[DFT-PBEsol] Ba2CuSi2O7 (space group P-421m), at 4 GPa: volume = 14.5 Å³/atom [expt.: Ba2CuSi2O7 (P-421m) at ambient pressure: volume = 15.19 Å³/atom (diffraction)]
[PET-OMAD-S (machine-learned potential)] PtCd8 (space group I4/mmm): lowest optical phonon at the zone centre (negative if imaginary) = 58.03 cm⁻¹
[DFT-HSE06] V11Fe (space group Immm): density of states within about 0.4 eV of the Fermi level = 1.049 states/eV per atom
[SCAN] KCdCO3H (space group P-6m2) (remark: doubtful): hole mass (harmonic mean over directions) = 4.080 m_e
[MN15-L] SnS2 (space group Fd-3m), P = 1 GPa: electron effective mass = 0.39 m_e
[DFT-PBEsol] ordered Sr2Au2As0.5P0.5Bi (space group P3m1): volume = 26.2 Å³/atom
[rVV10] Sc2BiSbS6 (space group Cm), keeping the Sc2BiSbSe6 lattice: hole mass (harmonic mean over directions) = 0.827 m_e
[HISS] BeCu2SiS4 (space group I-42m): calculated band gap = 3.28 eV
[DFT-PBEsol] ZrTaTi6 (space group Amm2): formation energy = 0.05 eV/atom
[optB88-vdW] FeCo2Pt3 (space group Cm): magnetic moment = 1.19 μB/atom
[MVS] Pb4Bi2O (space group I4/mmm): calculated band gap = 0.00 eV
[DFT-HSE06] ordered Mg0.4Cd0.6S0.6Se0.4 (space group Imm2), +1% axial strain in the [001] direction: lattice constant a = 4.163 Å, lattice constant b = 4.171 Å, lattice constant c = 29.61 Å, density = 4.134 g/cm³, mean distance to the nearest neighbour = 2.531 Å, shortest distance from Cd to its first shell of neighbours = 2.556 Å
[BEEF-vdW] L21 VCo2Ga: density of states within about 0.4 eV of the Fermi level = 0.618 states/eV per atom, spin polarisation near the Fermi level = 57.26 %, largest spin moment on one atom = 0.919 μB
[vdW-DF2] ordered Ga0.5Al0.5P0.25Sb0.75 (space group C2): formation energy = -0.34 eV/atom
[GW (G0W0@HSE06)] C6H10O6 (space group C2): calculated band gap = 8.66 eV
[DFT-PBEsol] half-Heusler LiInGe: calculated band gap = 0.00 eV
[MACE-MPA-0 (machine-learned potential)] NiPt (space group Pmma), P = 9 GPa: volume = 13.0 Å³/atom
[DFT-r2SCAN] TaNbInB (space group P-3m1): bulk modulus = 161 GPa
[revTPSS] ordered Ga0.5Al0.5Sb (space group R3m): volume = 29.1 Å³/atom
[PBEsol+DMFT] ordered FeTe0.5Se0.5S (space group Pm), P = 8 GPa: largest lasting moment of a d shell in the paramagnet = 0.070 μB, largest instantaneous moment of a d shell = 1.551 μB
[DFT-HSE06] ScHfP2 (space group P4/mmm): density of states within about 0.2 eV of the Fermi level = 0.244 states/eV per atom, mean Fermi velocity = 9.689 10⁵ m/s
[rVV10] TaPt4Se8Te2 (space group P3m1): volume = 23.3 Å³/atom
[DFT-r2SCAN] HfCoNiSi3 (space group R3m): volume = 14.4 Å³/atom
[DFT-PBEsol] Pt2Cu3Al2 (space group R3m): volume = 13.5 Å³/atom